Calculated properties

2H-molybdenum ditelluride (P6<sub>3</sub>/mmc) by HSE06@PBE -> calculated energy gap 1.09 eV; vs measured: band gap = 0.83 eV (2H hexagonal)
zirconium mononitride (Fm-3m), constrained to the TiN lattice by CHGNet 0.3.0 (machine-learned potential) -> polycrystalline P-wave velocity 10.49 km/s, polycrystalline shear wave velocity 3.569 km/s, elastic-constant Debye temperature T<sub>D</sub> 569.1 K; vs measured: unstrained ZrN (B1, Fm-3m): Debye temperature = 515 K (calorimetric, computed per mole of metal atoms only, low-temperature specific heat)
ordered Hf<sub>0.25</sub>Zr<sub>0.25</sub>Ti<sub>0.5</sub>O<sub>2</sub> (C2/m), -2.25% strain applied along the [001] axis by DFT (PBE) -> strain energy 2.723 meV/atom, longitudinal stress in uniaxial tension (+) or compression (−) -3.128 GPa
InLuSi<sub>2</sub>O<sub>7</sub> (C2) by HSEsol -> calculated min. direct gap 5.040 eV
tungsten carbide (P6<sub>3</sub>mc) by r2SCAN meta-GGA -> E<sub>f</sub> 0.42 eV per atom; vs measured: WC (α, P-6m2): formation enthalpy = -40 kJ/mol (single crystal)
ordered Cd<sub>0.5</sub>Zn<sub>0.5</sub>O (Cm), Cm site ordering, fraction of unlike pairs = 50% by r2SCAN meta-GGA -> ρ<sub>calc</sub> 6.198 g/cc, ⟨d<sub>NN</sub>⟩ 2.021 Å
ordered Ba<sub>0.5</sub>Sr<sub>0.5</sub>TiO<sub>3</sub> (Amm2), +1.5% strain applied along the [010] axis by DFT (PBE) -> strain energy 1.573 meV/atom, longitudinal stress in uniaxial tension (+) or compression (−) 2.654 GPa
AlGa<sub>4</sub>InN<sub>6</sub> (P3m1) by mBJ -> calculated energy gap 1.95 eV
Hg<sub>3</sub>SeTe<sub>2</sub> (I-4m2) by MACE-MPA-0 (machine-learned potential) -> average volume per atom 35.1 Å³ per atom
W2IrPt (Pmm2), -0.75% biaxial strain in the (100) plane by PET-MAD-S 1.6 (machine-learned potential) -> average volume per atom 14.9 Å³ per atom
ScInN2 (Pmn21), +2.4% uniaxial strain along [001] by r2SCAN meta-GGA -> strain energy 2.186 meV/atom, longitudinal stress in uniaxial tension (+) or compression (−) 2.051 GPa
VPbS<sub>3</sub> (Pm-3m) by SCAN -> average DOS within approximately ±0.2 eV of the Fermi level 0.612 states/eV per atom